With PBE+D3, we obtain for SbSBr (Pnma, orthorhombic) a hole effective mass (harmonic mean over directions) of 0.667 m0. Calculations on KY2CuS4 (Cmcm) with PBEsol yield an enthalpy of formation of -1.73 eV per atom. Calculations on Cu4OS (P-43m) with GW (G₀W₀@LDA) yield a computed bandgap energy of 1.74 eV. Calculations on lautite (CuAsS) (+0.75% (001) biaxial strain) with PBEsol yield a V/N of 19.0 Å3/atom. In the lab, unstrained CuAsS (Pnma) shows a volume of 19.37 Å³/atom (diffraction). Calculations on Sb3Al3P5As (Pmm2, orthorhombic) with r2SCAN (remark: doubtful: it includes the strain energy of another functional's geometry) yield an enthalpy of formation of -0.03 eV per atom. With r2SCAN, we obtain for KSrCO3F (P-6m2, hexagonal) (+1.5% [0001] uniaxial strain) a static dielectric constant ε_0 of 10.1. With GFN1-xTB (tight binding), we obtain for zinc-blende InAs (F-43m) (+2.25% shear strain between [001] and [110]) (remark: without LO-TO splitting) a highest Γ-point phonon frequency of 229 cm^-1. When unstrained InAs (F-43m) is measured, the highest zone-centre phonon is 217 cm⁻¹ (at room temperature, by Raman scattering). With PBEsol, we obtain for BaSrHfSnO6 (P4_2/mmc, tetragonal) a V/N of 13.9 Å3/atom. With rigid-ion Morse (force field), we obtain for α-LiAlO2 (R-3m, rhombohedral) (-1% [0001] uniaxial strain) an E_strain of 0.630 meV/atom and a longitudinal stress in uniaxial tension (+) or compression (−) of -2.553 GPa. With PBEsol, we obtain for W3Mn (R-3m, rhombohedral) (in the W3Re lattice) a net magnetic moment μ of 0.37 Bohr magnetons per atom. With MACE-MPA-0 (machine-learned potential), we obtain for Sn3SiO8 (R-3, rhombohedral) (+0.8% (0001) biaxial strain) an E_strain of 2.122 meV/atom and a mean in-plane normal stress in the tension-positive convention of 4.030 GPa. Calculations on CaGa2ZrO6 (R32, rhombohedral) with PBEsol yield a hole effective mass (harmonic mean over directions) of 1.196 m0. With PBE, we obtain for Ru4Ge3Sn (R3, rhombohedral) (+1.6% (0001) biaxial strain) a computed bandgap energy of 0.00 eV. Calculations on a two-dimensional crystal of SnGeSe2 with LAK (remark: doubtful: the k-points may have missed a band edge, or a crossing of bands) yield a conduction-band effective mass of 1.04 m0. Calculations on WTiO4 (Pmmm, orthorhombic) (-1.5% (100) biaxial strain) with r2SCAN yield an a of 2.903 Å, a b-axis lattice constant of 6.658 Å, a lattice constant c of 6.673 Å, a density ρ of 7.614 g/cm³, a mean nearest-neighbour (NN) spacing of 1.955 Å and a shortest W–neighbor distance in the first coordination shell of 1.930 Å. Calculations on PbSrHfSnO6 (P4/mmm, tetragonal) with vdW-DF-C09 yield a computed smallest direct gap of 2.012 eV.